First-principles data

When In2NiCa [Cmcm] is calculated with derived from VASP (r2SCAN) and from the RPA on formation and cohesion (on r2SCAN's orbitals), the disagreement between the RPA's formation energy and the functional's is 0.073 eV per atom. When Ti6BAs2 [P-62m] is calculated with the RPA on formation and cohesion (on r2SCAN's orbitals), the cohesive energy by the RPA is 5.14 eV per atom. When NdFeGe2O7 [P21/c] is calculated with r2SCAN+U, the energy of formation is -2.34 eV/atom. When the (221) surface of Cs2S3 [Cmc21] is calculated with DFT-r2SCAN, the surface energy is 0.17 J/m2. We ran DFT-HSE06 on InBiO3 [Pnma] and found that its calculated least direct gap is 3.87 eV. When the (10-10) face of ScKSiO4 [P31c] is calculated with DFT-r2SCAN, the surface energy is 0.82 J/m2. We ran r2SCAN+DMFT at 600 K with a fixed double counting on Ga5Co4Mn [P4/mmm] and found that its magnetic ions' share of the states at the poorer edge of the gap by DMFT, taken as 0 if there is no gap or a wide band sets it is 0.00 %. When Ga3Mn2 [P4/m] is calculated with DFT-r2SCAN, the largest atomic moment is 3.42 μB, the magnetisation is 0.00 T, the size of the spin polarisation at Fermi level is 0.00 % and the lead of parallel spins over the best other order is -84 meV per magnetic atom. We ran DFT-r2SCAN on MnLiH3 [Pmmn] (remark: the magnetic order is undecided) and found that its largest atomic moment is 2.50 μB, its magnetisation is 0.98 T, its size of the spin polarisation at Fermi level is 76 % and its lead of parallel spins over the best other order is 3 meV per magnetic atom. We ran DFT-r2SCAN on Cu5Ba10O17 [Immm] (remark: the magnetic order is undecided) and found that its net moment is 0.01 μB/atom. We ran DFT-r2SCAN on spinel CdCr2S4 [Fd-3m] and found that its largest atomic moment is 2.81 μB, its magnetisation is 0.51 T and its lead of parallel spins over the best other order is 13 meV per magnetic atom. As measured, CdCr2S4 (Fd-3m) has an ordered moment of 3 μB (normal cubic spinel, single crystal, for Cr, 2 K, SQUID magnetometry) and a net moment of 0.857 μB/atom (at 2 K, by SQUID magnetometry, on a single crystal). When NaGeSbO5 [C2/c] is calculated with r2SCAN+rVV10, the volume is 12.2 Å³/atom. In experiments on it, the volume is 12.40 Å³/atom (diffraction).